Calculated properties

Crystal & Space group & System & Method & Result & measured \\
\hline
Pb₄HfZrSn₂O₁₂ & No. 38 & (100) in-plane biaxial strain of -1% & DFT-PBEsol & electron effective mass 0.33 m_e & - \\
Pb₂Si₄CGe₅ & No. 156 & under an applied pressure of 4.5 GPa & r2SCAN+rVV10 & lattice constant a 3.370 Å; lattice constant c 24.45 Å; density 6.228 g/cm³; mean distance to the nearest neighbour 2.343 Å; shortest distance from Pb to its first shell of neighbours 2.444 Å; longest distance from Pb to its first shell of neighbours 3.370 Å & - \\
HfPtSe₄ & No. 164 & - & PBE+D3(BJ) & density 8.572 g/cm³; mean distance to the nearest neighbour 2.594 Å; lattice constant a 3.732 Å; lattice constant c 22.14 Å; mean distance from the Hf site to its 6 nearest neighbours 2.675 Å & - \\
YNi₅ & No. 191 & - & DFT-r2SCAN & computed band gap 0.00 eV & band gap 0 eV (Haucke compound, a metal, no gap) \\
C40 MoSi₂ & - & - & DFT-PBE & formation energy -0.47 eV/atom & MoSi2 (I4/mmm): formation enthalpy -131 kJ/mol, or -0.454 eV/atom (298 K, thermochemical tables) \\
CaZn₂Pb₂ & No. 129 & fixed CaZn₂Ge₂ cell & LDA (VWN) & density of states within about 0.2 eV of the Fermi level 0.186 states/eV per atom & - \\
Pt6TiSi2 & P-6 & -2% biaxial strain in the (0001) plane & DFT-r2SCAN & lattice constant a 6.545 Å; lattice constant c 3.613 Å; density 15.79 g/cm³; mean distance to the nearest neighbour 2.453 Å; shortest distance from Ti to its first shell of neighbours 2.463 Å; longest distance from Ti to its first shell of neighbours 2.717 Å & - \\
CsCl-type RuAl & - & - & DFT (LDA) & volume 12.9 Å³/atom & volume 13.39 Å³/atom (diffraction) \\